GGA-PBE gives BaMn2Sb2 (I4/mmm) (remark: not the ground state) a density of states within about 0.2 eV of the Fermi energy of 0.868 states/eV per atom, a spin polarization near the Fermi level of -37.93 % and a largest on-site spin moment of 3.284 Bohr magnetons. As measured, it has an ordered moment of 3.83 μB (tetragonal ThCr2Si2-type, single crystal, for Mn, 6 K, single-crystal neutron diffraction).